r2SCAN+rVV10 predicts that rock-salt RbBr [Fm-3m] has a bulk modulus of 16 GPa. In experiments on RbBr (Fm-3m), the bulk modulus is 13 GPa (polycrystal, 298 K).

r²SCAN gives Ti8C7 [Fm-3m, No. 225] a density of 4.80 g/cm³, an energy above competing phases of 29 meV/atom, a cohesive energy of 7.01 eV/atom and a states at Fermi level of 0.11 per eV per atom.

r²SCAN gives CsRbCa2TiTa2O10 [P21, No. 4] a bulk modulus of 59 GPa.

r²SCAN gives LiNi3Al2 [P-3m1] a density of 5.75 g/cm³, an energy above competing phases of 9 meV/atom, a cohesive energy of 4.26 eV/atom and a states at Fermi level of 0.57 per eV per atom.

r2SCAN+rVV10 gives Bi3SbS6 [P21/m] a net magnetic moment of 0.0 μB/atom.

r²SCAN predicts that beta-thallium triborate has a formation energy of -2.3 eV/atom.

r2SCAN+rVV10 predicts that BaAc7Sb5Te2Se [Pmmm, No. 47] has a net magnetic moment of 0.0 μB/atom.

r²SCAN predicts that ScMo3(100) [Fm-3m, No. 225] has a surface energy of 2.3 J/m2.

r2SCANh predicts that IrTa7Nb7ReO40 [Cm, No. 8] has a net magnetic moment of 0.0 μB/atom.

r2SCAN+rVV10 gives KBa3Ag4 [Pmm2, No. 25] a volume of 35 Å³/atom.

r²SCAN gives Pd5AgAu3In(100) [P4/nmm, No. 129] a work function of 4.9 eV.

r²SCAN predicts that SrThSc2IrGeN [P4/nmm] has a volume of 21 Å³/atom.

r²SCAN predicts that Sc3TaC2NBr [P63mc, No. 186] has a density of 6.48 g/cm³, a cohesive energy of 6.45 eV/atom and a states at Fermi level of 0.302 per eV per atom.

r2SCAN+rVV10 predicts that Cs2AuN3 [P4/mbm] (remark: with spin-orbit coupling) has an energy above competing phases of 45 meV/atom.

r2SCAN+U gives Ni19FeO20 [P-1, No. 2] a volume of 9 Å³/atom.

r²SCAN gives the (101) surface of SnGe25Si14 [P-4] a surface energy of 1.2 J/m2.

r2SCANh gives Cu8OsSi3Se12 [P1, No. 1] a volume of 21 Å³/atom.

r2SCAN+U+rVV10 predicts that CuS4O13 [P21/c] has an exfoliation energy of 11.2 meV/Å².

r²SCAN gives Ti3Si3As2Te [Pmmn, No. 59] a net magnetic moment of 0.0 μB/atom.

r²SCAN gives LaSc19Hf4N24 [I4/mmm, No. 139] a density of 6.05 g/cm³, an energy above competing phases of 52 meV/atom, a cohesive energy of 6.72 eV/atom and a states at Fermi level of 0.12 per eV per atom.

r²SCAN predicts that Ba2Mg17 [R-3m, No. 166] has an energy of the cheapest swap of two unlike atoms of 1.45 eV.

r2SCAN+rVV10 gives Cs8As2Se7 [P-1, No. 2] a net magnetic moment of 0.0 μB/atom.

r2SCAN+rVV10 predicts that TaGa3 [I4/mmm, No. 139] has a volume of 15 Å³/atom. As measured, it has a volume of 16.05 Å³/atom (diffraction).

r²SCAN predicts that SrCa2O3 [P-3m1] has a density of 4.02 g/cm³, an energy above competing phases of 25 meV/atom and a cohesive energy of 5.52 eV/atom.